Cr₂NiAu (P4/mmm) by LDA -> density of states within about 0.4 eV of the Fermi level 1.065 states/eV per atom, shear modulus (Hill average) 116.7 GPa, Young's modulus (Hill average) 296.6 GPa, highest zone-centre vibration of the computed cell 308.6 cm⁻¹, largest spin moment on one atom 1.645 μB, magnetocrystalline anisotropy (positive for an easy axis) 0.097 meV/atom
Mn₅CoSi₆ (Immm) by PBEsol (remark: not the ground state; without LO-TO splitting) -> top optical phonon 477 cm-1
TlInBiH (P3m1) by TASK -> mean electron mass 0.18 m_e
C₄H₆N₄O₃S₂ (P1̄) by HISS -> computed smallest direct gap 5.092 eV
2H-ScCuO₂ (P6₃/mmc), +2.4% shear strain between [1-100] and [11-20] by DD-r2SCANH -> computed smallest direct gap 4.048 eV; vs experiment: unstrained ScCuO2 (3-layer polytype, R-3m): optical gap 3.88 eV (powder, UV-vis absorption spectra)
MgPb₃S₂SeTe (I4mm), +1.6% uniaxial strain along [110], other dimensions held by PBEsol -> computed band gap 0.41 eV
MnCl3 (R-3) by LDA -> largest spin moment on one atom 3.949 μB
Bi₂GeO₅ (Cmc2₁), -1.5% biaxial strain in the (001) plane by MACE-MPA-0 (machine-learned potential) -> volume 14.9 Å³/atom; vs experiment: unstrained Bi2GeO5 (Cmc21): volume 14.46 Å³/atom (diffraction)